In the lab, PbHfO3 (perovskite, Pbam) shows a band gap of 3.4 eV (optical measurement).
Task: estimate the r²SCAN result for cubic lead hafnate (Pm-3m, cubic).
Answer: computed E_g 2.93 eV

Task: estimate the GGA-PBEsol result for B2C2CuLi (Imm2, orthorhombic) (uniaxially strained by +0.8% along [001]).
Answer: strain energy E_s 0.765 meV/atom and stress along the uniaxial loading direction (positive for tension) 3.993 GPa

Q: What does GGA-PBE give for NbO4Ru (Cmmm, orthorhombic)?
A: The mean atomic volume is 11.5 Å³/atom.

Q: What does r²SCAN give for Ge2SSe (R-3m, rhombohedral)?
A: The mean atomic volume is 20.8 Å³/atom.